{"compound": "YScIrZn", "space_group": "F-43m", "method": "PET-OMAD-S (machine-learned potential)", "cell volume per atom [Å³/atom]": 18.6}
{"compound": "wurtzite InP", "space_group": "P6_3mc", "method": "DFT-r2SCAN", "cell volume per atom [Å³/atom]": 25.7, "expt.": "InP (F-43m): volume 25.41 Å³/atom (diffraction)"}
{"compound": "Li4IrO5", "space_group": "I4/m", "method": "MACE-MPA-0 (machine-learned potential)", "cell volume per atom [Å³/atom]": 9.2}
{"compound": "SrCaInN", "space_group": "Cmcm", "method": "DFT-PBEsol", "cell volume per atom [Å³/atom]": 23.6}
{"compound": "Y2OsNiSi2Ge2", "space_group": "Pm", "method": "DFT-PBEsol", "cell volume per atom [Å³/atom]": 17.5}
{"compound": "Mg2SiGeO6", "space_group": "Cm", "method": "DFT-PBEsol", "cell volume per atom [Å³/atom]": 10.7}
{"compound": "TaNb3As2P2", "space_group": "Cm", "method": "DFT-PBEsol", "cell volume per atom [Å³/atom]": 16.3}
{"compound": "Cs2RbMg12As9", "space_group": "Cmmm", "method": "SevenNet-0 (machine-learned potential)", "cell volume per atom [Å³/atom]": 27.2}
{"compound": "PtRh3Ni2Al6", "space_group": "I4mm", "method": "r²SCAN+rVV10", "cell volume per atom [Å³/atom]": 12.9}
{"compound": "Ba2CuO4", "space_group": "I4/mmm", "method": "SevenNet-l3i5 (machine-learned potential)", "cell volume per atom [Å³/atom]": 15.6}
{"compound": "FeRuAl6", "space_group": "Pmn21", "method": "DFT-PBEsol", "cell volume per atom [Å³/atom]": 16.2}
{"compound": "RbKGeF6", "space_group": "P3m1", "method": "r²SCAN+D3(BJ)", "cell volume per atom [Å³/atom]": 14.5}
{"compound": "BaPt4Si4", "space_group": "I4/m", "method": "DFT-r2SCAN", "cell volume per atom [Å³/atom]": 18.5}
{"compound": "CdSe", "space_group": "C2", "method": "DFT-PBEsol", "cell volume per atom [Å³/atom]": 25.0, "expt.": "CdSe (P63mc): volume 28.05 Å³/atom (diffraction)"}
{"compound": "Be2Sn2PAs3", "space_group": "C2", "method": "DFT-HSE06", "cell volume per atom [Å³/atom]": 21.4}
{"compound": "LaHO2", "space_group": "P2_1/m", "method": "TPSS", "cell volume per atom [Å³/atom]": 13.5}
{"compound": "Pd2Zn3Al2", "space_group": "C2/m", "method": "PET-OMat-S (machine-learned potential)", "cell volume per atom [Å³/atom]": 14.6}
{"compound": "SrPbTe2", "space_group": "P-31m", "method": "DFT-HSE06", "cell volume per atom [Å³/atom]": 36.7}
{"compound": "PtCu", "space_group": "I4_1/amd", "method": "DFT-r2SCAN", "cell volume per atom [Å³/atom]": 13.6}
{"compound": "Ba2Sr3Au2O8", "space_group": "Fmm2", "method": "DFT-HSE06", "cell volume per atom [Å³/atom]": 16.1}
{"compound": "Sr4Mg4GaSn3", "space_group": "Pm", "method": "DFT-r2SCAN", "cell volume per atom [Å³/atom]": 29.0}
{"compound": "In4Ga", "space_group": "P-1", "method": "DFT-HSE06", "cell volume per atom [Å³/atom]": 25.2}
{"compound": "NbWMo4", "space_group": "Cmm2", "method": "PET-OMat-S (machine-learned potential)", "cell volume per atom [Å³/atom]": 16.2}
{"compound": "Sr8SiGe3O16", "space_group": "P1", "method": "DFT-HSE06", "cell volume per atom [Å³/atom]": 14.8}
{"compound": "Cd2SnGePSb3", "space_group": "P1", "method": "DFT-r2SCAN", "cell volume per atom [Å³/atom]": 30.7}
{"compound": "RbCsAu4P2", "space_group": "F222", "method": "r²SCAN+rVV10", "cell volume per atom [Å³/atom]": 31.8}
{"compound": "La2ZnCdSi2", "space_group": "C2", "method": "DFT-PBEsol", "cell volume per atom [Å³/atom]": 23.0}
{"compound": "CaMgYZn", "space_group": "F-43m", "method": "r²SCAN+SOC", "cell volume per atom [Å³/atom]": 25.9}
{"compound": "ZrSe3", "space_group": "P2_1/m", "method": "rev-vdW-DF2", "cell volume per atom [Å³/atom]": 23.9, "expt.": "volume 23.89 Å³/atom (diffraction)"}
{"compound": "Zn3CdHg6S4Te6", "space_group": "Pm", "method": "DFT-r2SCAN", "cell volume per atom [Å³/atom]": 29.5}
{"compound": "TaPt4", "space_group": "I4/m", "method": "r²SCAN-L", "cell volume per atom [Å³/atom]": 15.9}
{"compound": "VGaO3", "space_group": "Cmcm", "method": "MACE-MPA-0 (machine-learned potential)", "remark": "not the ground state", "cell volume per atom [Å³/atom]": 10.5}